## Ni9PtPd2 (space group P4/mmm)
EAM (force field) results
bulk modulus: 179 GPa

## elemental tantalum (Ta) (space group Fd-3m)
HSEsol results
volume: 18.0 Å³/atom
experimental value: Ta (P-421m): volume = 18.41 Å³/atom (diffraction)

## Sc3Rh4Zn (space group R-3m)
WC results
density of states within about 0.2 eV of the Fermi energy: 0.300 states/eV per atom

## InB3N3P (space group Amm2)
vdW-DF3-opt2 results
formation energy per atom: -0.36 eV/atom

## VTa2HfC3 (space group R3m), +1% isotropic strain within the (0001) plane
r2SCAN results
strain perpendicular to the (0001) plane: -0.815 %

## Sn2Pb2SSe3 (space group P4mm)
PBEsol results
formation energy per atom: -0.49 eV/atom

## 4H-germanium, [11-20], [1-100] shear strain component = +4.5%
MVS results
remark: doubtful: the k-mesh, or the interpolation on it, may be too coarse
optical reflectivity at a wavelength of 589 nm: 38.14 %
index of refraction at 589 nm: 4.219
experimental value: unstrained Ge (diamond, Fd-3m): refractive index = 4 (300 K)

## CdCa (space group Pnma)
PET-MAD-S 1.6 (machine-learned potential) results
remark: doubtful: it relaxed to a cell whose proportions differ from the given one's by over 8%
formation energy per atom: -0.32 eV/atom

## Al3Ni2Ce (space group P6/mmm)
r2SCAN results
calculated band-gap energy: 0.00 eV
experimental value: band gap = 0 eV (metallic, no gap)

## C16H16N2Te4 (space group P-1)
vdW-DF3-opt1 results
calculated band-gap energy: 0.60 eV

## MnCu2SbS4 (space group Fmm2), parallel spin alignment
PBEsol results
magnetic moment: 0.50 μ_B/atom

## BaCaV2O7 (space group C2)
PBEsol results
remark: doubtful
electron effective mass: 3.00 m₀

## Pt2TiS2Se4 (space group P-3m1), +2% isotropic strain within the (0001) plane
vdW-DF-cx results
density of states within about 0.2 eV of the Fermi energy: 0.369 states/eV per atom
total energy per atom referenced to zero strain: 7.298 meV per atom
⟨σ∥⟩ (tension positive): 2.854 GPa

## IrMo3Ta4 (space group Pmmm), +0.8% isotropic strain within the (001) plane
PBEsol results
density of states within about 0.2 eV of the Fermi energy: 0.561 states/eV per atom
total energy per atom referenced to zero strain: 2.478 meV per atom
⟨σ∥⟩ (tension positive): 3.036 GPa

## Pt8Fe (space group I4/mmm)
PBEsol+DMFT results
remark: doubtful: differences from other cells or methods may come from unequal k-meshes, smearings or other settings
largest persistent d-electron local moment in the paramagnet: 2.993 μ_B
maximum short-time (τ = 0) d-shell moment: 3.121 μ_B

## Ru2YBP (space group Cmcm)
r2SCAN results
formation energy per atom: -0.82 eV/atom

## CuBa2O2F2 (space group I4/mmm), under 8 GPa
r2SCAN results
lattice constant a: 3.830 Å
length of lattice vector c: 14.13 Å
mass density: 6.539 g/cm^3
average nearest-neighbor distance ⟨dNN⟩: 2.314 Å
shortest Cu nearest-neighbour distance: 1.915 Å
maximum distance from Cu to its first-shell neighbors: 1.915 Å

## TaCo3Al2 (space group P4/mmm)
PBEsol+DMFT results
largest persistent d-electron local moment in the paramagnet: 0.135 μ_B
maximum short-time (τ = 0) d-shell moment: 1.392 μ_B
ratio of the quasiparticle effective mass to the band mass: 1.292

## MnMg3O4 (space group Cmmm)
HISS results
remark: not the ground state
maximum local spin moment: 4.435 μ_B

## Cu3Na3P2S8 (space group P1)
r2SCAN results
remark: doubtful
directionally averaged hole effective mass (harmonic mean): 1.152 m₀

## CuAgGeS3 (space group Cm)
LDA results
calculated band-gap energy: 0.00 eV

## SnV2O6 (space group P-31m), non-spin-polarized
HSE06 results
density of states within about 0.4 eV of the Fermi energy: 0.570 states/eV per atom

## AgAlGeO4 (space group I-4), I-4 order with 33% unlike pairs
PBEsol results
electron effective mass: 0.61 m₀

## MoTa2Ge2Si4 (space group C2), under 6 GPa
PBEsol results
optical reflectivity at a wavelength of 589 nm: 51.01 %
index of refraction at 589 nm: 4.941
k (589 nm): 2.246
index of refraction at 193 nm: 2.037
k (193 nm): 3.513

## Ga4Pt2Zn3 (space group C2/m)
WC results
density of states within about 0.2 eV of the Fermi energy: 0.298 states/eV per atom

## Pd4Fe3 (space group R3)
r2SCAN+rVV10 results
calculated band-gap energy: 0.00 eV

## BiLi3Se4 (space group I-42m)
HSE06 results
calculated band-gap energy: 1.41 eV

## platinum monosilicide (PtSi) (space group P63/mmc)
LDA results
density of states within about 0.2 eV of the Fermi energy: 0.344 states/eV per atom
Fermi-surface average of vF: 8.935 10⁵ m/s

## CuAu-type copper indium disulfide, -0.8% isotropic strain within the (001) plane
evGW0@r2SCAN results
calculated direct band gap: 0.578 eV
median of the optical transition energies: 4.983 eV
experimental value: unstrained CuInS2 (chalcopyrite, I-42d): band gap = 1.5 eV

## layered perovskite strontium pyroniobate (space group Cmc21)
r2SCAN0 results
calculated direct band gap: 5.426 eV
experimental value: band gap = 3.9 eV (layered perovskite)

## AlFe2B2 MAB phase, spiral order, spins rotating in 120° steps
LDA results
density of states within about 0.4 eV of the Fermi energy: 0.740 states/eV per atom
maximum local spin moment: 0.682 μ_B
total energy with respect to the ferromagnetically initialised state: 24.27 meV per Fe atom
experimental value: AlFe2B2 (orthorhombic AlFe2B2 type, Cmmm): ordered moment = 1 μB (powder, for Fe, magnetometry)

## MgNi3 (space group I4/mmm)
PBEsol results
calculated band-gap energy: 0.00 eV